Simulation summary

1. SnGeS$_{2}$Se$_{2}$ (Pm, no. 6): PET-OMAD-S+D3(BJ) (machine-learned potential) volume 21 Å³ per atom
2. WMoO$_{5}$ (I4mm, no. 107): CHGNet 0.3.0 (machine-learned potential) volume 18 Å³ per atom
3. Ni$_{2}$CuZn$_{3}$ (P4/mmm, no. 123): DFT (r2SCAN) density of states within about 0.2 eV of the Fermi level 0.334 states/eV per atom
4. TiTaSi$_{2}$ (P$\bar{6}$m2, no. 187), ε = +2.4% along [001], all other strain components zero: DFT-PBE computed band gap 0.0 eV
5. Cu$_{2}$PbO$_{2}$ (C2/c, no. 15), -2.25% isotropic strain within the (001) plane: DFT-PBE volume 15 Å³ per atom; vs expt.: unstrained Cu2PbO2 (C2/c): volume 15.08 Å³/atom (diffraction)
6. Mn$_{3}$Ni$_{3}$Sn$_{2}$ (Pm, no. 6), -2.4% uniaxial deformation along [100]: DFT-PBE density of states within about 0.2 eV of the Fermi level 0.748 states/eV per atom, spin polarisation near the Fermi level -3.58 %, largest spin moment on one atom 3.276 μB, energy relative to the unstrained cell 3.870 meV/atom, uniaxial stress, positive in tension -3.713 GPa
7. In4PAs3 (Pmm2): DFT (LDA) lattice constant a 4.219 Å, lattice constant b 8.442 Å, lattice constant c 5.969 Å, density 5.584 g/cm³, mean distance to the nearest neighbour 2.566 Å
8. niggliite (PtSn), -2% uniaxial deformation along [11$\bar{2}$0]: MACE-MPA-0 (machine-learned potential) energy relative to the unstrained cell 1.926 meV/atom, uniaxial stress, positive in tension -1.426 GPa
9. ordered In$_{0.2}$Ga$_{0.2}$Al$_{0.6}$N (R3m), (0001) in-plane biaxial strain of -1%: DFT-PBE lattice constant a 3.184 Å, lattice constant c 39.94 Å, density 4.765 g/cm³, mean distance to the nearest neighbour 1.924 Å, shortest distance from N to its first shell of neighbours 1.869 Å, longest distance from N to its first shell of neighbours 2.083 Å
10. In$_{3}$Au$_{3}$GaSb (R3m, no. 160): MACE-MPA-0 (machine-learned potential) lowest optical phonon at the zone centre (negative if imaginary) 24.43 cm⁻¹
11. Mg$_{2}$ZnN$_{2}$ (I4/mmm, no. 139): r²SCAN+D3(BJ) volume 12 Å³ per atom
12. Li8PbO6 (R-3), -3% biaxial strain in the (11-20) plane, other dimensions held: DFT-PBEsol (remark: doubtful) hole mass (harmonic mean over directions) 1.375 m_e